Calculated properties

[r²SCAN+U] hübnerite (manganese tungstate): calculated minimum vertical gap between the valence and conduction bands = 2.68 eV
[DFT (r2SCAN)] GdPt2Si in Pnma: calculated density = 13.47 g/cm³, formation energy ΔEcp relative to the most competing phases = 3 meV/atom, cohesive energy (E_coh) = 6.21 eV per atom, DOS(EF) = 0.36 per eV per atom
[DFT (r2SCAN)] EuPtGe in P213, cubic: formation energy = -1.02 eV per atom
[DFT (PBE)] CeGdAl2O6 in Pmc21: calculated density = 6.85 g/cm³, formation energy ΔEcp relative to the most competing phases = 17 meV/atom, cohesive energy (E_coh) = 6.57 eV per atom, DOS(EF) = 0.71 per eV per atom
[r²SCAN+rVV10] KBa2Te2 in P4/nmm: formation energy = -1.63 eV per atom
[DFT (PBE)] CuNbW2S6 in C2, monoclinic: formation energy = -0.79 eV per atom
[DFT (r2SCAN)] LiHgVO4 in Ima2, orthorhombic: total magnetic moment per atom = 0.00 Bohr magnetons per atom
[DFT (r2SCAN)] FeSbAs in Pmn21, orthorhombic: atomic volume = 18.5 Å^3/atom
[hybrid DFT (HSE06)] Rb2MnSe2 in Ibam, orthorhombic: calculated minimum vertical gap between the valence and conduction bands = 3.14 eV, calculated density = 3.78 g/cm³
[DFT (r2SCAN)] Be3(BO3)F3 in Cmc21, orthorhombic: total magnetic moment per atom = 0.00 Bohr magnetons per atom
[DFT (PBEsol)] palladium pyrophosphate in C2/m, monoclinic: calculated density = 3.88 g/cm³
[DFT (r2SCAN)] half-Heusler TiPtGe: total magnetic moment per atom = 0.00 Bohr magnetons per atom
[G0W0 from HSE06] cubic perovskite AgNiF3, start: HSE06: bandgap from single-shot GW on top of HSE06 = 5.01 eV, spin-conserving Eg^dir (G0W0/HSE06) = 5.06 eV, spin splitting of the conduction band edge (HSE06+G0W0) = 0.00 eV, VBM spin splitting (G0W0, HSE06 starting point) = 0.00 eV
[optB86b-vdW] HgGaI4 in P-1, triclinic: calculated density = 5.65 g/cm³, formation energy ΔEcp relative to the most competing phases = -12 meV/atom
[r²SCAN+U] MnRuO4 in I41/a, tetragonal: atomic volume = 9.9 Å^3/atom
[r²SCAN+U] LiTiF4 in I41/a, tetragonal: calculated density = 3.64 g/cm³, formation energy ΔEcp relative to the most competing phases = 20 meV/atom
[r²SCAN+rVV10] NaBaAu3Sb2 in R-3m, rhombohedral: total magnetic moment per atom = 0.00 Bohr magnetons per atom
[DFT (r2SCAN)] BeB6As3 in R-3, rhombohedral: formation energy = -0.04 eV per atom
[DFT (r2SCAN)] ScZr7Co16In8 in I4mm, tetragonal: atomic volume = 15.6 Å^3/atom
[DFT (PBE)] half-Heusler YNiBi, compare: mixture: PBE band gap = 0.21 eV
[DFT (PBE)] Dy2O2BrCl in P4/nmm, tetragonal: atomic volume = 20.3 Å^3/atom
[DFT (r2SCAN)] NaIrAl2 in Fm-3m, cubic: B0 = 128 GPa
[DFT (r2SCAN)] BaSmPt in P4/nmm, tetragonal: calculated density = 8.29 g/cm³, DOS(EF) = 0.97 per eV per atom
[DFT (r2SCAN)] EuRhIn in Pnma, orthorhombic: total magnetic moment per atom = 2.32 Bohr magnetons per atom; vs measured: net moment = 2.23 μB/atom (give or take 0.1, in a field of 5.5 T, at 4 K, from the magnetisation)
[DD-r²SCANH with spin-orbit coupling] RbB2F7 in C2, monoclinic: calculated energy band gap = 15.43 eV
[DFT (r2SCAN)] LiBi3O4Cl2 in Amm2, orthorhombic: total magnetic moment per atom = 0.00 Bohr magnetons per atom
[DFT (PBE)] YbBrF in P4/nmm: formation energy = -2.80 eV per atom
[DFT (PBE)] KNaNi2F6 in Fm-3m, cubic: total magnetic moment per atom = 0.00 Bohr magnetons per atom
[DFT (r2SCAN)] ThZnGa2 in Cmcm, orthorhombic: total magnetic moment per atom = 0.00 Bohr magnetons per atom
[r²SCAN+rVV10] TlTe2 in Pmmm, orthorhombic: total magnetic moment per atom = 0.00 Bohr magnetons per atom
[r²SCAN+rVV10] RbTl3(CO3)Cl2 in Pm, monoclinic: atomic volume = 22.8 Å^3/atom
[DFT (PBE)] TiCo2Zn in Fm-3m, cubic: atomic volume = 12.2 Å^3/atom